Computed values

- SrGaSiH (P3m1), (01-12) surface: r2SCAN+rVV10 (remark: may be polar) E_surf 1.1 J/m²
- Ba2CuO2I (R-3m): r2SCAN+rVV10 net magnetization 0.0 Bohr magnetons per atom
- MgOs3B4 (Cmcm): r2SCAN+rVV10 heat of formation -0.2 eV per atom
- Si31Bi (I-43m): DFT-r2SCAN volume per atom 21 Å3/atom
- hexagonal tantalum diboride: r2SCAN+rVV10 density 12.34 g/cc, signed distance to the hull of all other phases (positive above) 60 meV per atom, cohesive energy of the solid 7.63 eV per atom, density of states at the Fermi level 0.31 per eV per atom [lab value: density = 12.6 g/cm³ (298 K), cohesive energy = 7.37 eV per atom (hexagonal, atomization energy from thermochemical data at 298 K)]
- Ca2Ir2Zn (Immm), spin-unpolarized: DFT-r2SCAN density 8.62 g/cc, cohesive energy of the solid 4.47 eV per atom, density of states at the Fermi level 0.728 per eV per atom
- ScAu4 (I4/m): DFT-r2SCAN bulk modulus B 144 GPa
- Sc2Au (Pnma): DFT-r2SCAN bulk modulus B 91 GPa
- LaMg2Si2 (P4/mmm): DFT-r2SCAN net magnetization 0.0 Bohr magnetons per atom
- Sr2AuO2I (R-3m): r2SCAN+rVV10 net magnetization 0.0 Bohr magnetons per atom
- ZrCu2Zn (Fm-3m): r2SCAN+rVV10 volume per atom 14 Å3/atom [lab value: volume = 14.75 Å³/atom (diffraction)]
- Zn16S15F (I-43m): DFT-r2SCAN volume per atom 19 Å3/atom
- HfAu2Zn (Fm-3m), (1 1 0) surface: r2SCAN+rVV10 workfunction 4.4 eV
- 2H-aluminium nitride, palladium substituting for aluminum (Pd_Al): DFT-r2SCAN defect luminescence FWHM at 300 K 0.53 eV, defect Huang-Rhys factor S 6.5
- Mg26CrO27 (I4/mmm), (001) surface, another cut: DFT-r2SCAN (remark: may be polar) E_surf 1.0 J/m²
- CeMg2Ga2 (P4/mmm), (1 0 1) surface: DFT-r2SCAN E_surf 1.2 J/m²